We ran PET-OMat-S (machine-learned potential) on ordered W0.5Mo0.5C (No. 166) and found that its V/N is 10 Å³/atom.
We ran r2SCAN meta-GGA on ScAu2 (No. 139) and found that its lowest Γ-point phonon frequency excluding acoustic modes (imaginary reported as negative) is 91.85 cm⁻¹.
We ran DFT (PBE) on Ru4Ge3C (No. 146) (+1.5% axial strain in the [0001] direction) and found that its V/N is 14 Å³/atom.
When InGaO3 (P63/mmc) is measured, the volume is 11.42 Å³/atom (diffraction). When InGaO3 (No. 194) is calculated with DFT (PBEsol), the V/N is 12 Å³/atom.
We ran DFT (PBEsol) on ordered AlP0.5As0.5 (No. 115) and found that its density is 3.071 g/cm³, its mean nearest-neighbor separation is 2.399 Å, its a is 3.940 Å, its lattice constant c is 5.569 Å and its ⟨dNN⟩ (Al site, 4-fold coordination) is 2.413 Å.
When ordered Zr0.5Hf0.5O2 (No. 166) is calculated with DFT (PBEsol), the a is 3.571 Å, the lattice constant c is 17.50 Å, the density is 8.604 g/cm³ and the mean nearest-neighbor separation is 2.185 Å.
When LiIn2H6 (No. 150) is calculated with PET-OMat-S (machine-learned potential), the formation enthalpy is 0.2 eV per atom.
When 2H-NbS2 (at 2 GPa) is calculated with PBE+D3(BJ), the lowest Γ-point phonon frequency excluding acoustic modes (imaginary reported as negative) is 22.21 cm⁻¹.
When NaTiNBr (No. 160) ((0001) plane strained biaxially by +3%) is calculated with DFT (PBEsol) (remark: doubtful), the density of states N(E) averaged over approximately EF ± 0.2 eV is 0.344 states/eV per atom and the spin polarization near the Fermi level is 87.08 %.
When Li2CdSrH6 (No. 123) is calculated with DFT (PBEsol), the calculated electronic band gap is 0.0 eV.
We ran HSE03 on a two-dimensional crystal of ZrPtS3Se and found that its calculated electronic band gap is 1.5 eV.
We ran PET-OMat-S (machine-learned potential) on TaWN2 (P3m1) (+1% biaxial strain in the (11-20) plane) and found that its strain energy Es is 2.577 meV atom⁻¹ and its mean in-plane stress (negative in compression) is 3.503 GPa.